According to r2SCAN+D3, alpha-bismuth tantalate has a mean atomic volume of 13.7 Å³ per atom. Experiment gives BiTaO4 (Pnna) a volume of 13.72 Å³/atom (diffraction). According to r2SCAN-L, bismuthinite (bismuth sulfide) has a mean atomic volume of 26.0 Å³ per atom. Experiment gives it a volume of 24.91 Å³/atom (diffraction). At the GGA-PBEsol level, PrPt (Pnma) shows a mean atomic volume of 23.7 Å³ per atom. At the PET-OMat (a learned potential that was trained on PBE), at its own relaxed structure and not DFT's level, Y5Pb3 (P63/mcm) shows a mean atomic volume of 29.6 Å³ per atom. At the rVV10 level, trigonal barium magnesium tantalate (Ba3MgTa2O9) (#164) shows a mean atomic volume of 14.1 Å³ per atom. In the lab, it shows a volume of 13.65 Å³/atom (diffraction). According to GGA-PBE, antifluorite lithium selenide (#225) has a mean atomic volume of 18.1 Å³ per atom. Experiment gives it a volume of 18.05 Å³/atom (diffraction). According to revTPSS, ZrAu2 (I4/mmm) has a mean atomic volume of 18.3 Å³ per atom. According to r2SCAN+rVV10, rhombohedral KBOC (K3B6O10Cl) (#160) has a mean atomic volume of 12.8 Å³ per atom. As measured, K3B6O10Cl (R3m) has a volume of 12.99 Å³/atom (296 K, diffraction). According to GGA-PBE, tetragonal neodymium vanadate (NdVO4) (#141) has a mean atomic volume of 14.8 Å³ per atom. Experiment gives it a volume of 14.39 Å³/atom (diffraction). At the HSE06+D3 level, monoclinic molybdenum dioxide (#14) shows a mean atomic volume of 10.7 Å³ per atom. Measurements on it find a volume of 10.83 Å³/atom (diffraction). At the SCAN level, Bi4Ge3O12 (I-43d) shows a mean atomic volume of 15.3 Å³ per atom. In experiments on it, the volume is 15.34 Å³/atom (diffraction). At the optB88-vdW level, monoclinic Ta2K3AsSe11 (#9) shows a mean atomic volume of 28.0 Å³ per atom. In the lab, it shows a volume of 27.78 Å³/atom (diffraction). At the LAK level, B2 thallium chloride shows a mean atomic volume of 30.0 Å³ per atom. As measured, it has a volume of 29.68 Å³/atom (diffraction). According to r2SCAN+D4, OsO4 (C2/c) has a mean atomic volume of 15.4 Å³ per atom. In the lab, OsO4 (C2) shows a volume of 16.43 Å³/atom (diffraction). According to vdW-DF3-opt2, monoclinic SrHI3O9 (#14) has a mean atomic volume of 14.5 Å³ per atom. At the r²SCAN level, orthorhombic silicon disulfide shows a mean atomic volume of 26.6 Å³ per atom. Experiment gives it a volume of 24.65 Å³/atom (diffraction). According to r2SCAN, at 300 K with vibrations, zircon gadolinium vanadate has a mean atomic volume of 13.8 Å³ per atom. As measured, it has a volume of 13.63 Å³/atom (diffraction). According to r2SCAN+D3, tetragonal Sn2ZnSr2OS6 (#113) has a mean atomic volume of 24.5 Å³ per atom. According to revTPSS, C15 NbCr2 (Fd-3m) has a mean atomic volume of 13.6 Å³ per atom. In experiments on it, the volume is 14.13 Å³/atom (diffraction). At the PBE+U level, K3Cr2P3S12 (P21/c) (remark: it relaxed far from the starting structure) shows a mean atomic volume of 29.2 Å³ per atom. Measurements on it find a volume of 26.15 Å³/atom (diffraction). According to r²SCAN, body-centered tetragonal indium has a mean atomic volume of 26.3 Å³ per atom. In the lab, it shows a volume of 25.49 Å³/atom (diffraction). According to LAK, wurtzite cadmium selenide has a mean atomic volume of 30.3 Å³ per atom. When it is measured, the volume is 28.05 Å³/atom (diffraction). At the vdW-DF-cx level, cubic cadmium oxide (CdO) (#225) shows a mean atomic volume of 13.0 Å³ per atom. In the lab, it shows a volume of 12.95 Å³/atom (diffraction). According to GGA-PBEsol, monoclinic Pr2Te4O11 (#15) has a mean atomic volume of 15.2 Å³ per atom. In experiments on it, the volume is 14.89 Å³/atom (diffraction). According to rev-vdW-DF2, CeTe3 (Cmcm) has a mean atomic volume of 30.9 Å³ per atom. Measurements on CeTe3 (Ama2) find a volume of 31.13 Å³/atom (diffraction). At the vdW-DF-cx level, zinc-blende boron phosphide (#216) shows a mean atomic volume of 11.7 Å³ per atom. Experiment gives it a volume of 11.68 Å³/atom (diffraction). According to DFT-LDA, tetragonal Cr5Ge3 (#140) has a mean atomic volume of 12.0 Å³ per atom. According to revPBE, magnetoplumbite-type barium hexaferrite has a mean atomic volume of 11.2 Å³ per atom. As measured, it has a volume of 10.55 Å³/atom (diffraction). At the HSEsol level, cadmium chromium selenide spinel shows a mean atomic volume of 21.8 Å³ per atom. Experimentally, it has a volume of 22.07 Å³/atom (diffraction). At the MS2 level, orthorhombic RbPSe6 (#29) shows a mean atomic volume of 30.0 Å³ per atom. Measurements on it find a volume of 28.92 Å³/atom (293 K, diffraction). At the revPBE+D3 level, orthorhombic Re2P (#62) shows a mean atomic volume of 13.3 Å³ per atom. Experimentally, Re2P (Pnma) has a volume of 13.62 Å³/atom (diffraction). According to BEEF-vdW, Heusler InMnCu2 has a mean atomic volume of 15.5 Å³ per atom. In experiments on it, the volume is 14.80 Å³/atom (diffraction).